Simulation summary

Task: estimate the DFT-PBEsol result for Nb8V (I4/mmm, no. 139) (uniaxially strained by -1.6% along [001]).
Answer: mean atomic volume 16.9 Å3/atom

Q: What does DFT (r2SCAN) give for Cs2IrF5 (P4/mmm)?
A: The mean atomic volume is 22.1 Å3/atom.

Task: estimate the PET-OMAD-S (machine-learned potential) result for Li2LaSi2 (P4/mmm, no. 123).
Answer: mean atomic volume 19.5 Å3/atom

Q: What does rev-vdW-DF2 give for HfPt2S2Se4 (P3m1)?
A: The mean atomic volume is 21.6 Å3/atom.

Task: estimate the PET-MAD-S 1.6+D3(BJ) (machine-learned potential) result for CS2 (P42/mnm) (at 3 GPa).
Answer: mean atomic volume 20.4 Å3/atom

Task: estimate the DFT (r2SCAN) result for Pb5HgSe6 (C2/m, no. 12).
Answer: mean atomic volume 28.6 Å3/atom

Task: estimate the DFT (r2SCAN) result for SrTiV2O8 (C2/m, no. 12).
Answer: mean atomic volume 14.4 Å3/atom

Q: What does r2SCAN+D4 give for C12H6N2O2S (P2_1/c, no. 14)?
A: The mean atomic volume is 10.8 Å3/atom.
Experiment gives C12H6N2O2S (P21/c) a volume of 10.99 Å³/atom (120 K, diffraction).

Q: What does PET-MAD-S 1.6 (machine-learned potential) give for SrLa2Cu3Ag3 (P-62m, no. 189) (uniaxially strained by -0.8% along [11-20])?
A: The mean atomic volume is 23.1 Å3/atom.

Q: What does DFT (LDA) give for copper zinc tin sulphide (Fmm2, no. 42)?
A: The mean atomic volume is 19.2 Å3/atom.
Measurements on Cu2ZnSnS4 (I-4) find a volume of 20.02 Å³/atom (293 K, diffraction).

Q: What does DFT (LDA) give for ordered Mg0.5Hg0.5Se (P-6m2, no. 187)?
A: The mean atomic volume is 25.6 Å3/atom.

Q: What does DFT-PBEsol give for Li2CrBr4 (C2/m) (-0.8% biaxial strain in the (010) plane)?
A: The mean atomic volume is 22.4 Å3/atom.